First-principles data

compound & symmetry & case & theory & remark & result & experiment \\
\hline
In$_{2}$PAs & P3m1, No. 156 & P3m1 chemical order, 50% hetero-pairs & PET-OMat-S (machine-learned potential) & - & total energy with respect to the P3m1 configuration with 25% unlike-atom pairs 0.246 meV/atom & - \\
Au$_{6}$AsPO$_{8}$ & P23, No. 195 & - & HSEsol & - & calculated bandgap energy 0.0 eV & - \\
GeSi$_{5}$C$_{5}$Sn & Pm, No. 6 & biaxial ε$_{∥}$ = +2%, (001) plane & DFT (r2SCAN) & - & calculated bandgap energy 0.0 eV & - \\
HfSnS2Se2 & P3m1 & -1% biaxial strain in the (0001) plane & optB88-vdW & - & energy relative to the unstrained structure 2.201 meV/atom; direction-averaged in-plane stress σ$_{ip}$ (positive for tension) -1.419 GPa & - \\
Al$_{4}$P$_{3}$As & Pm, No. 6 & - & DFT-PBEsol & - & atomic volume 21 Å^3/atom & - \\
In8N7P & Cm & - & DFT-PBE & - & formation energy 0.1 eV atom⁻¹ & - \\
α-CsPbI$_{3}$ & Pm-3m, No. 221 & - & DFT-PBE & - & atomic volume 53 Å^3/atom & CsPbI3 (Pnma): volume 47.46 Å³/atom (295 K, diffraction) \\
tetragonal Mo$_{2}$N & - & [001] axis strained by +2%, remaining dimensions unchanged & DFT (LDA) & - & DOS within ~0.2 eV of E$_{F}$ 0.671 states/eV per atom; σ (uniaxial, tension positive) 8.485 GPa & - \\
NaCl-type SrO & - & - & GW (G0W0@PBE) & - & calculated min. direct gap 5.044 eV & smallest direct gap 5.79 eV (NaCl type, single crystal, 2 K, direct gap at X point) \\
NbWO4 & P-6m2 & - & DFT-PBEsol & doubtful: it includes the strain energy of another functional's geometry & formation energy -2.2 eV atom⁻¹ & - \\
BaAl$_{2}$ZrO$_{6}$ & R32, No. 155 & at p = 12 GPa & HSE06@PBE & - & calculated min. direct gap 5.047 eV & - \\
TiPt$_{3}$Si$_{3}$Ge & Pm, No. 6 & -1% uniaxial deformation along [010] & DFT-PBEsol & - & DOS within ~0.2 eV of E$_{F}$ 0.564 states/eV per atom & - \\